Simulation summary

formula & space group & lab value & functional & volume [Å³/atom] \\
\hline
La$_2$HgCuSb$_4$ & No. 115 & - & PET-MAD-S 1.6 (machine-learned potential) & 26.5 \\
Pb$_2$Si$_3$Ge$_5$ & No. 5 & - & r²SCAN & 24.8 \\
MgZnSiGeO$_6$ & No. 146 & - & r²SCAN & 9.3 \\
L10 CoNi & P4/mmm & - & GGA-PBEsol & 10.4 \\
monoclinic gallium(III) oxide & - & volume = 10.44 Å³/atom (273 K, diffraction) & GGA-PBE & 11.0 \\
ordered Mg0.5Zn0.5Sn0.5Ge0.5O3 & R3 & - & GGA-PBEsol & 10.6 \\
Sr2MgB2O6 & C2/m & volume = 11.35 Å³/atom (113 K, diffraction) & MACE-MPA-0+D3(BJ) (machine-learned potential) & 11.5 \\
In$_3$Ga$_9$Te$_2$SeS$_9$ & No. 157 & - & PBE+D3(BJ) & 24.5 \\